Calculated properties

## NaSeO₄ (P1̄)
GGA-PBEsol results
mass density: 3.190 g/cm^3
mean nearest-neighbour (NN) spacing: 1.725 angstrom
lattice constant a: 5.048 angstrom
b-axis length: 5.824 angstrom
lattice constant c: 6.294 angstrom
⟨dNN⟩ (Na site, 6-fold coordination): 2.440 angstrom

## GaAl₆P₃As₄ (C2/m)
DFT-LDA results
remark: doubtful: it includes the strain energy of another functional's geometry
formation enthalpy: -0.3 eV atom⁻¹

## ScTe (P4/nmm)
r2SCAN meta-GGA results
volume per atom: 26 Å^3/atom
observed: ScTe (P63/mmc): volume 24.71 Å³/atom (293 K, diffraction)

## CaSrZnN₂ (I4mm)
PET-OMat-S (machine-learned potential) results
formation enthalpy: -0.7 eV atom⁻¹

## Ti₂CGe MAX phase
MS-PBEl results
density of states N(E) averaged over approximately EF ± 0.2 eV: 0.385 states/eV per atom

## KRhO₂ (P3̄m1)
GGA-PBEsol results
remark: without LO-TO splitting
top zone-centre optical mode: 495 cm⁻¹

## La4Ag2O (I4/mmm)
HSE06 hybrid DFT results
calculated bandgap energy: 0.0 eV

## HfTiHg (P4/nmm), with the lattice vectors of HfTiAg
HSE06 hybrid DFT results
remark: without LO-TO splitting
top zone-centre optical mode: 295 cm⁻¹

## SrMgGe (Pnma), on the lattice of SrMgSi
HSE06 hybrid DFT results
calculated bandgap energy: 0.4 eV

## LiH₂PO₃S (Cm)
TPSS results
remark: doubtful: it includes the strain energy of another functional's geometry
formation enthalpy: -1.4 eV atom⁻¹

## MgO, -1% axial strain in the [001] direction
PET-OMAD-S (machine-learned potential) results
ΔE vs. the undeformed cell: 0.755 meV atom⁻¹
uniaxial stress σ (positive in tension): -2.639 GPa

## Cd₄Hg₂S₄TeSe (P1), +4.5% isotropic strain within the (001) plane
Stillinger-Weber (force field) results
min. optical phonon freq. at Γ (imag. as negative): 61.60 cm⁻¹